Calculated properties

GFN1-xTB (tight binding) predicts that zinc-blende AlAs (F-43m) (-1.5% biaxial strain in the (001) plane) has a strain energy E_s of 2.475 meV per atom and a ⟨σ_∥⟩ (tension positive) of -1.261 GPa. DFT-LDA gives rhombohedral Al₃PdZr₂ (R3̄m) (+1.5% uniaxial strain along [1-100]) a DOS within ~0.2 eV of E_F of 1.005 states/eV per atom. r²SCAN+D3(BJ) predicts that In2Ge2O7 (C2/m) (on the lattice of Y2Ge2O7) has a static dielectric constant of 13. r²SCAN predicts that orthorhombic Ca₄AsPF₂ (Pmm2) has a heat of formation of -2.4 eV atom⁻¹. PET-OMat-S (machine-learned potential) predicts that cubic InZnIrZr (F4̄3m) (-1% uniaxial strain along [110]) has a lowest zone-centre optic mode frequency (negative when imaginary) of 94.64 cm-1. GGA-PBEsol gives cubic AlMgPt₆ (Fm3̄m) (remark: without LO-TO splitting) a highest-frequency Γ mode without LO–TO splitting of 295 cm-1. PET-OMat-S (machine-learned potential) predicts that Na3MnH6 (R-3) has a heat of formation of -0.1 eV atom⁻¹. LDA+SOC predicts that RhAg4 (I4/m) has a DOS within ~0.2 eV of E_F of 0.515 states/eV per atom. HSE gives tetragonal NiPtCaSi₂ (I4̄m2) a heat of formation of -0.8 eV atom⁻¹. GGA-PBEsol predicts that rhombohedral AcNaSeTe (R3m) has a C33 of 33.63 GPa, a C44 of 15.13 GPa, a VRH Poisson's ratio of 0.267, a longitudinal sound speed in the polycrystalline material of 2.948 km/s, a shear sound speed (polycrystalline) of 1.662 km/s and a Debye temperature from elastic constants of 172.5 K. vdW-DF2 predicts that SrSnTeO6 (P312) has a compression modulus of 84 GPa. HSE predicts that double perovskite YBa₂SbO₆ has a computed lowest direct band-gap energy E_dir of 5.833 eV. r²SCAN gives trigonal KFr₂Br₃ (P3̄m1) a mean atomic volume of 46 Å^3/atom. PET-OMat-S (machine-learned potential) predicts that trigonal In₄P₂NSb (P3m1) has a compression modulus of 54 GPa. In experiments on IrTaGe (F-43m), the band gap is 1.64 eV (cubic half-Heusler (LiAlSi-type), ceramic, 300 K, UV-vis diffuse reflectance). r²SCAN gives cubic IrTaGe (F4̄3m) a computed energy band gap of 1.2 eV. PET-OMAD-S (machine-learned potential) predicts that D022 NbAl3 (I4/mmm) has a C44 of 83.85 GPa, a VRH Poisson's ratio of 0.202, a longitudinal sound speed in the polycrystalline material of 7.037 km/s, a shear sound speed (polycrystalline) of 4.303 km/s and a Debye temperature from elastic constants of 565.4 K. Experimentally, unstrained InPO4 (orthorhombic, Cmcm) has a band gap of 4.5 eV. HSE predicts that tetragonal indium phosphate (InPO₄) (I4̄) (on the lattice of GaPO4) has a computed energy band gap of 5.4 eV. In the lab, unstrained Mn2As (tetragonal, P4/nmm) shows an ordered moment of 3.5 μB (for Mn, 290 K, Mn II site). mTASK gives tetragonal dimanganese arsenide (Mn₂As) (P4/nmm) (+3% uniaxial strain along [100]) a DOS within ~0.2 eV of E_F of 0.510 states/eV per atom, a spin polarization near E_F of -42.82 % and a maximum local spin moment of 4.332 μ_B. PET-MAD-S 1.6 (machine-learned potential) predicts that orthorhombic ZnV₅ (Cmmm) has a mean atomic volume of 13 Å^3/atom. r²SCAN+D3(BJ) gives tetragonal SnPd₅Se₂ (I4/mmm) (-1.5% biaxial strain in the (001) plane) an a-axis length of 3.920 angstrom, a c-axis lattice parameter of 18.35 angstrom, a calculated density of 9.526 g/cm^3, an average nearest-neighbour interatomic distance of 2.563 angstrom, a min. Pd–1NN distance of 2.494 angstrom and a longest Pd–X distance (X = first-shell neighbor) of 2.816 angstrom. MS2 gives InGa4PSb4 (I-4) (remark: doubtful: it includes the strain energy of another functional's geometry) a heat of formation of -0.2 eV atom⁻¹. r²SCAN gives TiIrCu (Cmcm) (at 5 GPa) (remark: without LO-TO splitting) a highest-frequency Γ mode without LO–TO splitting of 304 cm-1. DFT-LDA gives tetragonal RhCaGeSi₂ (I4mm) (on the lattice of SrRhGeSi2) a DOS within ~0.2 eV of E_F of 0.391 states/eV per atom. DFT-LDA predicts that hexagonal AlTaTiC (P6̄m2) has a DOS within ~0.2 eV of E_F of 0.362 states/eV per atom. Experimentally, Ag2CaGe2 (I4/mmm) has a volume of 20.49 Å³/atom (diffraction). SevenNet-l3i5 (machine-learned potential) gives orthorhombic Ag₂CaGe₂ (Fmmm) a mean atomic volume of 21 Å^3/atom. GGA-PBEsol predicts that hexagonal Al₃Ti₄ (P6/mmm) (+1.5% shear strain between [1-100] and [0001]) has a DOS within ~0.2 eV of E_F of 0.594 states/eV per atom, a strain energy E_s of 1.027 meV per atom and a shear stress of 1.371 GPa. GGA-PBEsol gives NaCaLuH6 (P-6) (-0.5% biaxial strain in the (0001) plane) (remark: without LO-TO splitting) a highest-frequency Γ mode without LO–TO splitting of 1222 cm-1. PET-MAD-S 1.6+D3(BJ) (machine-learned potential) gives In3Ga3P4As2 (P3m1) a compression modulus of 69 GPa. PET-MAD-S 1.6 (machine-learned potential) predicts that orthorhombic PdCa₂Ge (Amm2) has a lowest zone-centre optic mode frequency (negative when imaginary) of 90.61 cm-1. GGA-PBEsol gives orthorhombic ordered Sc₀.₅In₀.₅N (Pmma) a heat of formation of -0.9 eV atom⁻¹. HSE predicts that orthorhombic AgLiGeO₃ (P2₁2₁2₁) has a maximum phonon frequency at Γ (simulation cell) of 832.6 cm-1. Experimentally, CdS (F-43m) has a volume of 24.81 Å³/atom (diffraction). r²SCAN gives rock salt cadmium sulfide a mean atomic volume of 20 Å^3/atom.